BiSbSe$_2$Te (space group R3m), phosphorus substituting for tellurium, on 1 of 7 sublattice sites
functional: PET-OMat-S+D3(BJ) (machine-learned potential)
substitutional energy: 0.99 eV

Sn$_4$AsP$_3$ (space group Pm$\bar{3}$m)
functional: DFT (PBEsol)
bulk elastic modulus: 80 GPa

Cd2SnO4, (010) film, about 10 Å thick, with Ge for the outermost Cd
functional: DFT (PBE)
IP: 5.93 eV

orthorhombic germanium selenide, free-standing 2D crystal, number of layers: 1
functional: DFT-LDA
conduction band minimum below the vacuum level: 3.65 eV
lab value: GeSe (Pnma): electron affinity = 4.27 eV (ionisation energy less the band gap)

Zn$_2$CdHg$_3$Te$_6$ (010) surface (space group Cm), 13.4 Å thick film
functional: SevenNet-l3i5 (machine-learned potential)
surface energy: 0.09 J/m2

Ca$_3$H$_2$I$_4$ (space group I4/mmm)
functional: DFT (PBEsol)
mean atomic volume: 37.7 Å^3/atom

Bi$_2$Sb$_2$SeTe$_5$ (space group Cm)
functional: PBE+D3(BJ)
ΔE$_f$: -0.20 eV atom⁻¹

Pt$_2$GeSi (100) surface (space group Pmn2$_1$), 3.6 Å thick film
functional: DFT (PBEsol)
remark: doubtful
work function: 4.93 eV

Ga$_3$Al$_2$P$_4$As (space group Imm2), neutral gallium vacancy defect (next to 1 As and 3 P), relative to the pure elements, supercell of 30 atoms
functional: MACE-MPA-0+D3(BJ) (machine-learned potential)
formation enthalpy: 3.07 eV

wilkmanite (trinickel tetraselenide), (110) surface plane, 3.5 Å thick film
functional: DFT (PBE)
mean nearest-neighbour distance: 2.316 Å
separation of the film's two opposite outermost atomic planes: 2.399 Å
minimum atomic pair distance r$_{min}$: 2.308 Å

GeC$_3$O$_8$ (space group C2), gallium substituting for carbon (site 2 of 2), on 1 of 6 sublattice sites
functional: DFT (PBEsol)
lattice parameter a: 6.319 Å
unit-cell edge length b: 6.349 Å
c lattice constant: 6.140 Å
mean dopant-site bond length (CN = 4): 1.821 Å
volume change per atom: 15.61 %

Pb$_5$SnSe$_6$ (010) surface (space group C2/m), 19.3 Å thick film
functional: DFT (PBEsol)
work function: 4.18 eV

monoclinic zirconia (010) surface, 5.2 Å thick film
functional: DFT (PBE)
remark: doubtful: it includes the strain energy of another functional's geometry
surface energy: 2.37 J/m2
lab value: ZrO2 (monoclinic, P21/c): mean surface energy = 2.9 J/m² (surface enthalpy, hydrated surface, averaged over facets, calorimetry on nanoparticles)

ScAlPAs (space group Pmn21), (100) surface, 8.2 Å film
functional: HSEsol
remark: doubtful: the cells may differ in a second way, such as a distortion that only some of them made, so their differences needn't come from the stated change
conduction band minimum below the vacuum level: 3.70 eV

GaAl3O6 (space group Cm), neutral Al vacancy (site 3 of 3), 30-atom cell, from the pure elements
functional: DFT (PBE)
formation enthalpy: 12.16 eV

Sc$_6$In$_2$CN (space group Fm$\bar{3}$m), lead substituting for indium, on 1 of 8 sublattice sites
functional: DFT-LDA
remark: doubtful: it includes the strain energy of another functional's geometry
substitutional energy: -0.17 eV

YVSi$_2$ (110) surface (space group Pmc2$_1$), 9.2 Å thick film
functional: DFT (PBE)
mean nearest-neighbour distance: 2.521 Å
separation of the film's two opposite outermost atomic planes: 8.245 Å
minimum atomic pair distance r$_{min}$: 2.351 Å

half-Heusler MnPtSb (110) surface, 4.4 Å thick film
functional: BLYP
work function: 3.93 eV

Ga$_3$AlN$_4$ (space group Pm)
functional: DFT (PBE)
Debye characteristic temperature from elastic data: 661.3 K

Ta$_2$NbSi$_6$ (001) surface (space group C222), 13.1 Å thick film
functional: rev-vdW-DF2
remark: doubtful: it includes the strain energy of another functional's geometry
surface energy: 2.67 J/m2

Ru (ruthenium), (10$\bar{1}$0) surface plane, 14.0 Å thick film
functional: DFT (PBE)
surface energy: 3.03 J/m2

Hf$_2$ZrS$_6$ (space group C2/m)
functional: PBE+D3(BJ)
mean atomic volume: 21.6 Å^3/atom

Pb$_7$S$_5$Te$_2$ (space group P$\bar{1}$), neutral lead-on-sulfur antisite (site 3 of 3), calculated in a cell of 28 atoms
functional: DFT (PBEsol)
mean outward relaxation of the nearest neighbours around the defect: 0.118 Å
maximum atomic displacement in the host lattice: 0.218 Å

MnFeTi$_4$O$_8$ (space group F$\bar{4}$3m)
functional: DFT (PBE)
remark: doubtful: it includes the strain energy of another functional's geometry
excess enthalpy over a mechanical mixture of Fd$\bar{3}$m MnTi$_2$O$_4$ and Fd$\bar{3}$m FeTi$_2$O$_4$: -1.655 meV per atom